Calculated properties

* Ni4B3 in C2/c, +3% biaxial strain in the (100) plane, other dimensions held: PBEsol average DOS within approximately ±0.4 eV of the Fermi level 0.464 states/eV per atom
* ordered Sr0.5Ca0.5F2 in Imma: PET-MAD-S 1.6 (machine-learned potential) energy relative to the ordered R-3m structure -0.036 meV atom⁻¹
* tetragonal Mn2Sb in P4/nmm: PBEsol (remark: not the ground state) average volume per atom 15.5 A^3/atom [lab value: volume 18.17 Å³/atom (diffraction)]
* scandium tantalate (ScTaO4) in Pnc2: r2SCAN average volume per atom 11.6 A^3/atom
* In2SSe2 in P3m1, at 3 GPa: PBE+D3(BJ) average volume per atom 22.9 A^3/atom
* Sr2BiNbO6 in P4/mmm: PBE average volume per atom 15.6 A^3/atom
* MgCdSn2O6 in R3, +1% biaxial strain in the (0001) plane: SevenNet-l3i5 (machine-learned potential) strain energy 2.431 meV atom⁻¹, average of the two in-plane principal stresses (tension taken as positive) 3.040 GPa
* Ti2ZrBa3O9 in Pmm2, under uniaxial strain of +2% in the [001] direction: MACE-MPA-0 (machine-learned potential) strain energy 1.834 meV atom⁻¹, σ (uniaxial, tension positive) 1.943 GPa